DFT results

We ran vdW-DF-C09 on the (11-20) surface of Pb4SnTe5 (space group R-3m) (9.1 Å film) and found that its computed VBM–CBM gap is 0.84 eV. Experimentally, Pb0.8Sn0.2Te (alloy, Fm-3m) has a band gap of 0.21 eV (300 K, p-type, near-surface region, from extrapolation of capacitance curve, electrolyte capacitance-voltage).

When a neutral indium vacancy in InAg3 (space group P-3m1) (supercell of 36 atoms, under silver-rich conditions) is calculated with r2SCAN, the defect formation energy is 0.16 eV.

When ordered In0.5Ga0.5Se (space group R3m) is calculated with r2SCAN+D3(BJ) (remark: doubtful: it includes the strain energy of another functional's geometry), the formation energy from the elements is -0.64 eV per atom.

We ran LDA on Ga4AlIn3Sb8 (space group R3m) and found that its formation energy from the elements is -0.09 eV per atom.

We ran r2SCAN on the (010) surface of AlB2N3 (space group Cc) (8.0 Å film) and found that its ⟨d_NN⟩ is 1.505 angstrom, its distance between the top and bottom atomic planes of the slab is 6.262 angstrom and its shortest interatomic distance is 1.421 angstrom.

When a (111)-oriented slab of rhodium metal (thickness ≈ 11 Å, Au substituted for the outermost Rh) is calculated with RPBE, the WF is 5.05 eV.

We ran PBEsol on CoFeAs2(100) (space group Pmn21) (film 6.8 angstroms in thickness) (remark: doubtful) and found that its DOS near E_F (about ±0.2 eV) is 1.192 states/eV per atom.

We ran PBEsol+D3(BJ) on CuPt-ordered In0.5Ga0.5P(11-20) (film 4.1 angstroms in thickness) and found that its computed VBM–CBM gap is 1.87 eV. Measurements on bulk In0.5Ga0.5P (R3m) find a band gap of 1.8 eV (spontaneously ordered sample, approximate value).

When boron nitride (space group P-6m2) is calculated with vdW-DF-cx, the V/N is 8.7 Å³/atom. Experiment gives BN (F-43m) a volume of 5.91 Å³/atom (diffraction).

When titanium mononitride(001) (film 8.4 angstroms in thickness) is calculated with PBEsol, the DOS near E_F (about ±0.2 eV) is 0.546 states/eV per atom.

When ordered SnS0.25Se0.5Te0.25 (space group Pmmm) is calculated with PBE, the formation energy from the elements is -0.37 eV per atom.

When a neutral cobalt vacancy in FeCo3 (space group Pm-3m) (supercell of 32 atoms, under cobalt-rich conditions) is calculated with MACE-MPA-0 (machine-learned potential), the defect formation energy is 1.64 eV.

When the (10-10) surface of CoAg (space group P63/mmc) (9.2 Å film) is calculated with PBEsol, the γ_surf is 0.99 J/m².

When MoW2Si3Ge3 (space group C2) is calculated with PW91, the mixing enthalpy with respect to C222 W2MoSi6 and C222 W2MoGe6 is 36.29 meV/atom.

We ran PBE on ordered MgSn0.5Si0.5O3 (space group R3) (remark: doubtful) and found that its hole conductivity effective mass (directional harmonic mean) is 2.352 m₀.

We ran PBEsol0 on Sb6STe8 (space group P-1) and found that its computed width of the largest electronic gap close to E_F is 0.696 eV and its computed energy of the lowest unoccupied state relative to the highest occupied state is 0.696 eV.

When a neutral selenium vacancy (site 1 of 3) in ordered W0.5Mo0.5S0.5Se1.5 (space group P3m1) (24 atoms/cell) is calculated with HSE06, the computed width of the largest electronic gap close to E_F is 0.757 eV and the computed energy of the lowest unoccupied state relative to the highest occupied state is 0.757 eV.

We ran PW91 on CoReP(010) (space group Pnma) (film 7.5 angstroms in thickness) and found that its computed VBM–CBM gap is 0.00 eV.

When FeCo(010) (space group Cmmm) (film 6.1 angstroms in thickness) is calculated with PBE, the magnetic moment per atom is 2.26 μB/atom.

We ran PBEsol on germanium at the bismuth position in rhombohedral AlBiO3 (site fraction 1/8) and found that its total magnetic moment per cell is 0.998 μB and its largest single-site spin moment (m_max) is 0.305 μB.

We ran PBE on ZnAlPdPt (space group Fmmm) (remark: doubtful: it includes the strain energy of another functional's geometry) and found that its mixing enthalpy with respect to Pmmm PtPdZn2 and Pmmm PtPdAl2 is -8.479 meV/atom.

When Al5P3As2 (space group Imm2) is calculated with PBE+D3(BJ), the hole conductivity effective mass (directional harmonic mean) is 0.301 m₀.

We ran r2SCAN on antimony at the tellurium position in a sheet of gallium(II) telluride (site fraction 1/18) and found that its electron affinity is 5.24 eV.

When As substituting for S (4-fold site) in covellite CuS (space group P63/mmc) (16.7% As) is calculated with PBEsol+D3(BJ), the DOS near E_F (about ±0.4 eV) is 0.335 states/eV per atom.

When RhLi4H4 (space group I4/m) is calculated with PBEsol, the DOS near E_F (about ±0.2 eV) is 0.135 states/eV per atom.

We ran PBE on phosphorus at the bromine position in V2ScN2Br (space group P-6m2) (site fraction 1/4) and found that its cell parameter a is 3.107 angstrom, its unit-cell parameter c is 9.327 angstrom, its average of the 2 shortest interatomic distances from the doping site is 2.283 angstrom and its per-atom volume change ΔV/V_0 is -1.568 %.

We ran PW91 on AlCuCoTi (space group P4mm) and found that its computed VBM–CBM gap is 0.00 eV.

We ran PET-OMAD-S (machine-learned potential) on a neutral copper-on-aluminum antisite in CuAl2 (space group P-3m1) (supercell of 27 atoms, under copper-rich conditions) and found that its defect formation energy is -0.29 eV.

When the (11-20) surface of Si3C (space group R3m) (16.5 Å film) is calculated with r2SCAN, the WF is 4.76 eV.

When a (0001) film of Al2O3 (about 9 Å thick, with In for the outermost Al) is calculated with HSE06@PBE, the computed VBM–CBM gap is 3.59 eV.

When PdCoFe2 (space group P4/mmm) is calculated with PBE, the DOS near E_F (about ±0.4 eV) is 0.812 states/eV per atom, the degree of spin polarisation around E_F is -60.24 % and the largest single-site spin moment (m_max) is 2.887 μB.

When ordered CdSe0.25S0.75 (space group P-43m) is calculated with LDA, the Hill-averaged shear modulus G_H is 17.80 GPa, the Hill Young's modulus E_H is 48.73 GPa and the mixing enthalpy with respect to F-43m CdS and F-43m CdSe is 3.886 meV/atom.